compound; symmetry; case; functional; remark; result; lab value
M-type hexaferrite BaFe12O19; -; -; DFT-PBEsol; -; calculated energy band gap 0.00 eV; -
Fe2(SeO3)3; P63/m; -; LAK; -; heat of formation -1.21 eV atom⁻¹; Fe2(SeO3)3 (phase not stated): formation enthalpy -1706.2 kJ/mol (298 K)
YSi2; P6/mmm; -; HSE06+D3; -; heat of formation -0.66 eV atom⁻¹; -
ZrIrSn; P-62c; -; PBE0; -; "length of lattice vector a 7.328 angstrom; c-axis lattice parameter 7.344 angstrom"; a = 7.321, c = 7.322 Å (single crystal, single-crystal X-ray diffraction)
chalcopyrite-type zinc germanium phosphide; -; with r2SCAN cell and atomic positions; PBE0; -; calculated energy band gap 2.54 eV; band gap 2.2 eV
ZnAl2O4 spinel; Fd-3m; -; PBEsol, harmonic, on the crystal relaxed again in that; without LO-TO splitting; highest phonon wavenumber at q = 0 (without LO–TO splitting) 752 cm-1; highest zone-centre phonon 758 cm⁻¹ (single crystal, Raman)
B2 YAu; Pm-3m; -; r2SCANh; -; heat of formation -0.91 eV atom⁻¹; -
Cs2CdGe3Se8; P212121; -; DFT-PBEsol; -; calculated smallest valence-to-conduction band separation at the same k-point 1.46 eV; band gap 2.49 eV (orthorhombic)
tetragonal platinum(II) sulfide; -; -; vdW-DF3-opt2; -; atomic volume 18.7 A^3/atom; volume 18.36 Å³/atom (diffraction)
ferroelectric tin thiohypodiphosphate; -; with r2SCAN cell and atomic positions; B3LYP; it relaxed far from the starting structure; calculated energy band gap 3.31 eV; -
CsGeB3O7; Pna21; -; vdW-DF2; -; atomic volume 14.5 A^3/atom; volume 13.69 Å³/atom (293 K, diffraction)
B2 NiAl; Pm-3m; -; PET-OMATPES (a learned potential that was trained on r2SCAN), at its own relaxed structure and not DFT's; -; atomic volume 11.7 A^3/atom; volume 11.96 Å³/atom (diffraction)
CTGS (CTGS); -; -; r2SCAN0; -; "elastic stiffness constant C33 242 GPa; elastic stiffness constant C44 35.9 GPa; elastic stiffness constant C66 43.9 GPa"; C33 218.3 GPa (4.2 K, ultrasonic pulse-echo), C44 41.5 GPa (impedance and pulse-echo), C66 38.3 GPa (4.2 K, ultrasonic pulse-echo)
K2Ca(CO3)2; R-3m; -; SCAN; -; heat of formation -2.21 eV atom⁻¹; -
SeCl4; C2/c; -; vdW-DF-cx; -; heat of formation -0.52 eV atom⁻¹; formation enthalpy -46.2 kcal/mol
lithium hydride (LiH); Fm-3m; -; PBE+D3; -; static ε_r 12.9; static permittivity 13.2 (298 K, lithium-6 isotope)
LuNi2B2C; I4/mmm; -; DFT-r2SCAN; -; cohesive energy per atom 6.13 eV atom⁻¹; -
Zn2MoO4(TeO3); P21; -; DFT-HSE06; -; calculated smallest valence-to-conduction band separation at the same k-point 4.88 eV; -
InAlP2; I-42d; -; vdW-DF2; -; "length of lattice vector a 5.834 angstrom; c-axis lattice parameter 11.577 angstrom"; -
aluminium chloride (AlCl3); C2/m; -; rVV10; -; "length of lattice vector a 5.985 angstrom; b-axis length 10.356 angstrom; c-axis lattice parameter 6.101 angstrom; crystallographic angle β 108.65 deg"; a = 5.914, b = 10.234, c = 6.148 Å (diffraction structure refinement, on the paper's own axes)
BiMg2VO6; Pnma; -; r2SCAN0; -; ε_inf 3.47; -
bismuthinite (Bi2S3); Pnma; -; PBE+D3; -; ε_inf 14.9; electronic permittivity 10.9 (orthorhombic)
CaFeSi2O6; C2/c; -; vdW-DF2; -; heat of formation -2.75 eV atom⁻¹; formation enthalpy -2844.2 kJ/mol (hedenbergite, 298 K)
lanthanum tetraboride (LaB4); P4/mbm; -; DFT-r2SCAN; -; atomic volume 11.2 A^3/atom; volume 11.21 Å³/atom (diffraction)
Ni2MnGa; Fm-3m; -; AM05; -; "spin contribution to the Ni magnetic moment 0.37 Bohr magnetons; spin contribution to the Mn magnetic moment 3.18 Bohr magnetons"; ordered moment 0.24 μB (L2_1, for Ni, extrapolated to 0 K, polarised neutron scattering), ordered moment 2.74 μB (L2_1, for Mn, extrapolated to 0 K, polarised neutron scattering)
Ru2VGe; Fm-3m; -; BLYP; -; heat of formation -0.23 eV atom⁻¹; -
kalininite (zinc thiochromite); -; -; MS2; -; spin contribution to the Cr magnetic moment 2.63 Bohr magnetons; -
GdIn3; Pm-3m; -; optB86b-vdW; -; spin contribution to the Gd magnetic moment 7.00 Bohr magnetons; -
osmium digermanide (OsGe2); C2/m; -; HSE06+D3; -; calculated energy band gap 0.21 eV; -
zinc-blende CdS; F-43m; -; vdW-DF-cx; -; length of lattice vector a 5.843 angstrom; a = 5.832 Å (X-ray diffraction)
L12 LuPd3; -; -; MACE-MPA-0 (a learned potential that was trained on PBE), at its own relaxed structure and not DFT's; -; heat of formation -0.94 eV atom⁻¹; -
barium magnesium fluoride (BaMgF4); Cmc21; -; revPBE+D3; -; heat of formation -3.69 eV atom⁻¹; -